{"formula": "gamma-P3N5", "sg": "Imm2", "case": "-2.4% biaxial strain in the (001) plane", "xc": "PET-OMat-S+D3(BJ) (machine-learned potential)", "cell volume per atom [Å^3/atom]": 8.9, "experiment": "unstrained P3N5 (Imm2): volume 9.25 Å³/atom (diffraction)"}